Calculated properties

cobalt(III) phosphate (space group Pca2₁) by r2SCAN+U => electron density of states mass 8.2 m_e, effective density of conduction states at 300 K 5.9e+20 per cm³, distance to the next conduction band of its spin 0.00 eV, distance to the conduction bottom of the other spin 0.04 eV, hole mass 14 m_e, hole density of states mass 10 m_e
CoNbRu₂ (space group P4/mmm) by r²SCAN => colour CIELAB (L*) 84, colour CIELAB (a*) 0.00, colour CIELAB (b*) -1, colour CIELAB (C*) 1
RbCON₄H (space group P-1) by r²SCAN => distance to the next valence band 0.09 eV
MnO₄Pd (space group C2/m) by HSE06 => sizes of the largest moments within atomic spheres (Mn) 2.72 μB
La₂O₅Ti (space group Pnma) by r²SCAN => electron density of states mass 4.3 m_e, effective density of conduction states at 300 K 2.2e+20 per cm³, distance to the next conduction band 0.00 eV, hole mass 3.1 m_e, hole density of states mass 7.5 m_e, effective density of valence states at 300 K 5.2e+20 per cm³
Ba2SrPbSe4 (space group P2/m) by r2SCAN shifted to the HSE06 gap with spin–orbit coupling => computed onset above band gap 0.03 eV, onset of direct absorption at 10 per μm 2.97 eV, direct absorption at 589 nm 0.00 per μm, efficiency of an ideal solar cell 0.5 μm thick by direct absorption 11.1 %
Mo₄NbTi (space group Cmmm) by r²SCAN => interband ε2 (3 eV) 21, interband ε2 (5 eV) 18
FrZn4P3 (space group P4/mmm) by r²SCAN => electron density of states mass 0.62 m_e, effective density of conduction states at 300 K 1.2e+19 per cm³, distance to the next conduction band 1.14 eV, hole mass 0.74 m_e, hole density of states mass 1.8 m_e, effective density of valence states at 300 K 6.3e+19 per cm³
GeIn₄Sb₂Te (space group I-42m) by r2SCAN+rVV10 => hole mass (in the ab plane) 0.34 m_e, hole mass (along c) 0.38 m_e
CoHf₂ (space group C2/m) by r²SCAN => net magnetic moment 0.00 μB/atom
CoNi (space group P-3m1) by r²SCAN => unscreened plasma energy of free electrons 6.85 eV, least unscreened plasma energy over polarisations 6.16 eV, lowest plasmon 10.07 eV, plasmonic quality −ε1/ε2 at 633 nm 0.44, sunlight absorbed by an opaque piece 30 %, daylight through a 10 nm film 15 %
(H3O)2KAlF6 (space group Pa-3) by r²SCAN => volume 9.9 Å³/atom; vs measured: volume 10.10 Å³/atom (diffraction)
BaCaO₉P₂V (space group P2₁/c) by r2SCAN+U => mean electron effective mass 27.00 m_e
As₂Ni₄Ti (space group P4₂/mnm) by r²SCAN => computed band gap 0.00 eV
YSc2PtGa3Ge2 (space group Amm2) by r²SCAN => interband ε2 (0.5 eV) 54, interband ε2 (0.75 eV) 19, interband ε2 (1 eV) 18, interband ε2 (1.25 eV) 21, interband ε2 (1.5 eV) 21, interband ε2 (2 eV) 21
Br₃RbV (space group P6₃cm) by HSE06 => sizes of the largest moments within atomic spheres (V) 2.54 μB; vs measured: ordered moment 1.53 μB (for V, neutron diffraction)